First-principles data

compound  space group  system  functional  remark  result  experimental value
RhSbTe  P213  -  r2SCAN+D4  -  ρ 8.83 g/cm3; formation energy ΔEcp relative to the most competing phases -66 meV/atom  RhSbTe (pyrite type): density 8.96 g/cm³ (298 K, X-ray density)
Lu2MoO6  C2/c  -  HSE06  -  calculated band gap 3.19 eV  -
As2Te2S  P2_1/c  -  r2SCAN+rVV10  -  bulk modulus K 21 GPa  -
ZrFeCo  Imma  (103) surface  r2SCAN  -  E_vac − EF 3.87 eV  -
Bi2SeS2  Pnma  temperature: 600, bands: hse06, carriers: electrons, doping: 19  AMSET without the carriers' screening of phonons (r2SCAN's bands fitted to HSE06's, with spin-orbit coupling)  -  AMSET-calculated electron mobility μe at 600 K 16 cm²/(V s); second-best-axis μn at 600 K computed with AMSET 11 cm²/(V s); polar optical phonon (POP) fraction of intrinsic electron scattering at 600 K 97 %; polar optical phonon scattering rate of electrons in the pure crystal at 600 K 199.9 per ps; μn from AMSET at 600 K and 10¹⁹ electrons/cm³ 16 cm²/(V s); n-type electrical conductivity from AMSET at a carrier density of 10¹⁹ cm⁻³ and T = 600 K 25 S/cm  -
CdI2-type MgBr2  -  -  r2SCAN+rVV10  -  lattice thermal conductivity along the most conductive direction at 300 K (BTE, r2SCAN) 6.19 W/(m·K)  -
BaCuGe  P-6m2  -  G₀W₀@r2SCAN  -  excited-electron lifetime at 2 eV from one-shot GW 6.2 fs; G0W0 electron inelastic mean free path at 2 eV 3.7 nm; G0W0 electron inelastic mean free path at 5 eV 1.2 nm; quasihole lifetime at 2 eV from one-shot GW 4.2 fs; G0W0 hole inelastic mean free path at 2 eV 1.8 nm  -
chalcopyrite AgAlSe2  -  -  HSE06  -  atomic volume 24.8 Å³/atom  volume 23.83 Å³/atom (diffraction)
AgPSe  Pnma  -  r2SCAN+rVV10  -  atomic volume 22.4 Å³/atom  -
Mn2CoGe  Imm2  -  r2SCAN  -  modulus of rigidity 43 GPa; tensile modulus 115 GPa  -
CaSc2Te4  P2/m  (111) surface  r2SCAN  -  surface energy γ 0.32 J m⁻²  -
CuGa3As2Se2  P-4m2  -  r2SCAN  -  ρ 5.40 g/cm3; formation energy ΔEcp relative to the most competing phases 9 meV/atom; energy of cohesion 3.41 eV atom⁻¹  -
K2Sb4S7  C2/c  (11-1) surface  r2SCAN+rVV10  -  surface energy γ 0.35 J m⁻²  -
Fe2Ir  Cmcm  (021) surface  r2SCAN  -  E_vac − EF 3.96 eV  -
PbZrO4  P2/c  temperature: 300  r2SCAN  -  lattice thermal conductivity along the c axis at 300 K (BTE, r2SCAN) 9.95 W/(m·K)  -
TmMg3Au2  Pmc21  (001) surface  r2SCAN  -  surface energy γ 1.02 J m⁻²  -
Ca6InO8  Fm-3m  -  r2SCAN+rVV10  -  ΔEf -2.87 eV atom⁻¹  -
Ba2TaS4  I4/mmm  -  r2SCAN+rVV10  -  modulus of rigidity 36 GPa; tensile modulus 92 GPa  -
MnSnF4  P-1  -  r2SCAN+U  -  ρ 4.73 g/cm3; formation energy ΔEcp relative to the most competing phases 18 meV/atom  -
Cu2ZnSiSe3S  Cm  -  r2SCAN's bands fitted to HSE06's (with spin-orbit coupling)  -  electronic band gap used (HSE06 hybrid functional, spin-orbit effects included) 1.75 eV  -
Fe3Co4Si  I4/mmm  -  r2SCAN, from the optical spectrum  -  Drude plasma energy ħω_p 5.76 eV  -
Cd5SeS4  R3m  -  r2SCAN  -  κph,a (300 K, r2SCAN BTE) 8.48 W/(m·K); lattice contribution to the thermal conductivity along b at 300 K (Boltzmann transport, r2SCAN meta-GGA) 8.48 W/(m·K); lattice thermal conductivity along the c axis at 300 K (BTE, r2SCAN) 7.33 W/(m·K); κ-weighted median phonon MFP (r2SCAN, BTE, 300 K) 133.0 nm; mean κ_lat at 300 K with no phonon–isotope scattering (r2SCAN phonon BTE) 8.35 W/(m·K); 4-phonon to total scattering rate ratio for heat-carrying modes (phonon BTE, r2SCAN, 300 K) 31.9 %  -
Gd4O4Se3  Cm  -  r2SCAN  -  bulk modulus K 93 GPa  -
K2SnBi  Pbcm  (010) surface  r2SCAN  -  E_vac − EF 1.58 eV  -
BaP4Te2  Pnma  (101) surface  r2SCAN+rVV10  -  surface energy γ 0.40 J m⁻²  -
Ge4SiSe6  Cc  -  DD-r2SCANH with spin-orbit coupling  -  calculated band gap 1.85 eV  -
wurtzite-derived Zn2PN3  -  -  AMSET without the carriers' screening of phonons (r2SCAN's bands fitted to HSE06's, with spin-orbit coupling)  -  polar optical phonon (POP) fraction of intrinsic electron scattering at 600 K 94 %; thermoelectric power factor (PF) anisotropy ratio, best/worst axis, with electron doping optimised for the best axis (AMSET, T = 600 K) 1.2; AMSET power factor at 600 K and optimal electron doping along the most favourable axis 3.3 μW/(cm K²); n-type electrical conductivity from AMSET at a carrier density of 10¹⁹ cm⁻³ and T = 600 K 54 S/cm; μn from AMSET at 600 K and 10¹⁹ electrons/cm³ 34 cm²/(V s)  -
Fe3Co7  C2/m  -  r2SCAN  -  ratio of the two largest principal plasma energies (smaller/larger) 0.97; solar absorption efficiency of a flat surface 33 %; daylight transmittance at a film thickness of 10 nm 26 %; −Re(ε)/Im(ε) at a wavelength of 250 nm 1.10; R(250 nm) 61 %; ΔR between polarizations at 250 nm 1 points  -
Mg3NiSi3  C2/m  -  r2SCAN with the coupling to phonons  -  electronic heat capacity coefficient calculated with r2SCAN, after any correction for spin-orbit interaction 6.65 mJ/(mol K²)  -
In2V2O7  C2/m  gap: HSE06, wavelength: 589, thickness: 500  an independent-particle absorption spectrum (r2SCAN+U, shifted to HSE06's gap)  -  calculated energy of the absorption threshold above the fundamental gap 0.18 eV; refractive index at 589 nm 2.65; birefringence (λ = 589 nm) 1.392  -
Ga8SbAs7  F-43m  (111) surface  r2SCAN  may be polar  surface energy γ 0.96 J m⁻²  -
RbAg2In9  I41/amd  -  r2SCAN  -  r2SCAN superconducting gap anisotropy on the Fermi surface 13 %; clean-limit coherence length (r2SCAN) 81 nm; defect-free London length λL with the r2SCAN functional 66 nm; r2SCAN product λ⟨ω²⟩ of EPC constant and mean square phonon frequency 57 meV²; r2SCAN logarithmically averaged phonon energy ħω_log 3.9 meV; depairing current density Jd of the defect-free crystal 28.4 MA/cm²  -